PET-OMAD-S (machine-learned potential) predicts that In2Ge2S7 [Fd-3m] (at 4 GPa) has an average volume per atom of 19.3 Å³ per atom. r²SCAN predicts that Sr₂TiPtO₆ [P4/mcc, tetragonal] has an average volume per atom of 12.2 Å³ per atom. MACE-MPA-0 (machine-learned potential) predicts that NiPt3Te4 [Fmmm] (+3% biaxial strain in the (001) plane) has an average volume per atom of 27.1 Å³ per atom. PBEsol predicts that Cs₃NaTe₄ [Immm, orthorhombic] has an average volume per atom of 47.0 Å³ per atom. r²SCAN gives Hf₆Co₄Cu₅Au [Amm2, orthorhombic] (-0.8% uniaxial deformation along [001]) an average volume per atom of 15.4 Å³ per atom. PBEsol gives Mn₄Co₈SnPb₃ [Pm-3m, cubic] (+0.8% uniaxial deformation along [001]) an average volume per atom of 13.4 Å³ per atom. r2SCAN+D3(BJ) gives SnTe₂ [P6₃mc, hexagonal] (-1.5% uniaxial deformation along [0001]) an average volume per atom of 31.4 Å³ per atom. r²SCAN predicts that Hf₂TiNiSi₄ [Pmm2, orthorhombic] has an average volume per atom of 15.4 Å³ per atom. CHGNet 0.3.0 (machine-learned potential) gives BaSc₂FeO₆ [R-3, rhombohedral] an average volume per atom of 14.3 Å³ per atom. r²SCAN gives Pb2MgZnTe4 [Pmmm] an average volume per atom of 30.4 Å³ per atom. PET-OMat-S (machine-learned potential) predicts that LaNi₇O₁₂ [Im-3, cubic] (at a pressure of 6 GPa) has an average volume per atom of 9.6 Å³ per atom. PBEsol gives RuCoIr₆ [P4/mmm, tetragonal] an average volume per atom of 13.5 Å³ per atom. SevenNet-l3i5+D3(BJ) (machine-learned potential) gives CaSnBi₂O₈ [Cmmm, orthorhombic] an average volume per atom of 13.9 Å³ per atom. vdW-DF3-opt2 gives Rb₂SrCdP₂ [P-4m2, tetragonal] an average volume per atom of 30.8 Å³ per atom. PBEsol gives YPd₂Al [P6₃/mmc, hexagonal] an average volume per atom of 18.3 Å³ per atom. optPBE-vdW predicts that La₄Ag₅Au [Amm2, orthorhombic] has an average volume per atom of 26.7 Å³ per atom. r²SCAN gives In4SiO8 [C2/m] (at 4 GPa) an average volume per atom of 12.4 Å³ per atom. PBEsol predicts that W₂Co₃PtNi₂ [Pmm2, orthorhombic] (+0.75% uniaxial deformation along [001]) has an average volume per atom of 12.0 Å³ per atom. MACE-MPA-0 (machine-learned potential) gives NdCu₂BiO₂Se₂ [P4mm, tetragonal] an average volume per atom of 17.9 Å³ per atom. SOGGA predicts that PbSnSeTe [P2/m, monoclinic] has an average volume per atom of 29.4 Å³ per atom. SevenNet-l3i5 (machine-learned potential) gives LiLu₂NbO₆ [P2₁/c, monoclinic] (under biaxial strain of -0.8% in the (010) plane) an average volume per atom of 11.9 Å³ per atom. r2SCAN+rVV10 predicts that W₂VSnS₈ [P3m1, trigonal] has an average volume per atom of 19.3 Å³ per atom. PBEsol predicts that Ir₃Si [I4/mcm, tetragonal] has an average volume per atom of 13.6 Å³ per atom. r2SCAN+D3(BJ) gives PtSeS [Pm, monoclinic] (ordered Pm structure with 46% unlike-atom pairs) an average volume per atom of 20.5 Å³ per atom. PBEsol+D3(BJ) predicts that cubic antiperovskite Ca3GeO [Pm-3m] (at 4 GPa) has an average volume per atom of 18.6 Å³ per atom. In the lab, Ca3GeO (Pm-3m) at ambient pressure shows a volume of 21.14 Å³/atom (diffraction). r2SCAN+rVV10 predicts that C₉H₆CrO₃ [P2₁/m, monoclinic] (at a pressure of 3 GPa) has an average volume per atom of 9.2 Å³ per atom. Experimentally, C9H6CrO3 (P21/m) at ambient pressure has a volume of 11.10 Å³/atom (100 K, diffraction). PET-OMat-S (machine-learned potential) gives ZrPd₅Ga [P4/mmm, tetragonal] an average volume per atom of 16.5 Å³ per atom. rev-vdW-DF2 gives Ti3S3Se2Te [P3m1] an average volume per atom of 21.2 Å³ per atom. SevenNet-0 (machine-learned potential) predicts that InGa4Al2P7 [R3m] has an average volume per atom of 21.6 Å³ per atom. LDA predicts that SnGe₁₂Si₃ [Pm, monoclinic] has an average volume per atom of 22.0 Å³ per atom. r²SCAN predicts that CsCl-type FeSi has an average volume per atom of 10.1 Å³ per atom. BEEF-vdW gives FeIn₂SnO₆ [R-3, rhombohedral] (spin-paired calculation) an average volume per atom of 12.1 Å³ per atom.